Compound  Symmetry  Case  Method  Remark  Result  experimental value
Zr2WGe2Si4  C222  -  BEEF-vdW  -  formation energy from the elements -0.36 eV atom⁻¹  -
PoGa₂Te₄  No. 87  -  LDA  doubtful  hole effective mass (harmonic mean over directions) 0.393 mₑ  -
LiBaScP2  I-4m2  -  PBEsol  -  volume per atom 22.7 Å3/atom  -
CsYSnCl6  P312  -  PBEsol  -  computed VBM–CBM gap 3.86 eV  -
Ti₂Rh₂Co₃Ni  No. 69  -  r2SCAN  without LO-TO splitting  highest-frequency Γ mode without LO–TO splitting 291 cm^-1  -
Mg₃BN₃  No. 123  under biaxial strain of +1.6% in the (001) plane  optB88-vdW  doubtful: the gap is so narrow that the bands may be crossed or inverted  computed minimum direct band gap 0.288 eV  -
B₃N₂P  No. 119  -  DSH  -  computed minimum direct band gap 2.737 eV  -
Zn₂CdSe₃  No. 36  -  PET-OMat-S (machine-learned potential)  -  ΔH_mix relative to CdSe (P63mc) and ZnSe (P63mc) 3.645 meV per atom  -
Li₂BaSrP₂  No. 164  -  WC  -  hole effective mass (harmonic mean over directions) 0.294 mₑ  -
Ba₂GeO₄  No. 139  -  GW (G0W0@PBEsol)  -  computed minimum direct band gap 4.626 eV  -
LiCuSc₂Se₄  No. 121  -  r2SCAN  -  lowest ω_opt(Γ) (< 0 if imaginary) 60.25 cm^-1  -
BaCu2In  Pmma  -  r2SCAN  -  formation energy from the elements -0.18 eV atom⁻¹  -
Mg₂Bi₂S₄IBr  No. 8  -  PBEsol  doubtful  hole effective mass (harmonic mean over directions) 0.800 mₑ  -
Hg2PtCu3  P-3m1  -  HSEsol+SOC  without LO-TO splitting  highest-frequency Γ mode without LO–TO splitting 181 cm^-1  -
B2 AuZn  Pm-3m  -  MACE-MPA-0 (machine-learned potential)  -  formation energy from the elements -0.21 eV atom⁻¹  formation enthalpy -46.1 kJ/mol, or -0.239 eV/atom (298 K)
Ta₂NbPt₃Al₆  No. 65  -  PBEsol  -  average DOS within approximately ±0.4 eV of the Fermi level 0.443 states/eV per atom; highest Γ-point phonon frequency of the simulation cell 342.0 cm^-1  -
Sr₂Sc₂O₅  No. 12  -  revM06  -  computed VBM–CBM gap 6.81 eV  -
FeCo2Pt6Ni3  C2/m  -  optB88-vdW  -  magnetization M 0.95 μB per atom  -
Co₄Al₃Si  No. 123  -  PET-OMat-S (machine-learned potential)  without LO-TO splitting  highest-frequency Γ mode without LO–TO splitting 394 cm^-1  -
Zr₂Ti₂PbSn  No. 107  -  PBEsol  -  bulk modulus B 115 GPa  -
PtMoTe₄  No. 187  -  HSE06  -  average DOS within approximately ±0.2 eV of the Fermi level 0.353 states/eV per atom  -
ZnTe  P3m1  -  PBEsol  without LO-TO splitting  highest-frequency Γ mode without LO–TO splitting 203 cm^-1  ZnTe (zinc blende, F-43m): highest zone-centre phonon 177 cm⁻¹ (single crystal, 300 K, off-resonance Raman)
YCu₃Al₂  No. 65  -  PBEsol  -  average DOS within approximately ±0.2 eV of the Fermi level 0.385 states/eV per atom; arithmetic mean of the Voigt and Reuss shear moduli 66.17 GPa; Young's modulus (Voigt–Reuss–Hill average) 166.6 GPa; orientationally averaged unscreened plasma frequency 5.360 eV; ρ0λ averaged over transport directions 11.71 10⁻¹⁶ Ω m²; νH 0.259  -
Y₃HfN₄  No. 65  -  r2SCAN+rVV10  doubtful: it includes the strain energy of another functional's geometry  formation energy from the elements -2.12 eV atom⁻¹  -